Simulation summary

We ran DFT (PBE) on a neutral O vacancy (next to 2 Ti) in tetragonal BaTiO3 (supercell size: 30 atoms, reference: pure elements) and found that its energy of formation is 5.39 eV.
We ran DFT (r2SCAN) on the (101) surface plane of tetragonal TlSe (8.1-Å-thick slab) and found that its ionization potential (IP) is 5.21 eV.
When AgCrS2 (silver chromium sulfide) in #160 is calculated with SevenNet-l3i5 (machine-learned potential), the volume per atom is 18.5 Å^3/atom. When it is measured, the volume is 18.11 Å³/atom (diffraction).
When Y3InP3N in P4/mmm is calculated with DFT (PBEsol), the near-Fermi-level density of states (DOS, window half-width ≈ 0.4 eV) is 0.233 states/eV per atom.
We ran DFT-LDA on Y2ScAlO6 (yttrium scandium aluminum oxide) in #146 (remark: doubtful: it includes the strain energy of another functional's geometry) and found that its formation enthalpy is -3.71 eV/atom.
When P2Te3 in #62 is calculated with MACE-MPA-0 (machine-learned potential), the volume per atom is 30.3 Å^3/atom.
When a Cl-for-S substitution in sulvanite-type Cu3TaS4 in #215 (substitution level 1/16) is calculated with DFT (PBEsol), the total spin moment ms of the cell is 0.988 μB and the largest atomic spin magnetic moment is 0.244 μB.
When a two-dimensional structure of O1-NiO2 in #164 (1L) is calculated with PBE+D2, the ionization potential (IP) is 8.03 eV.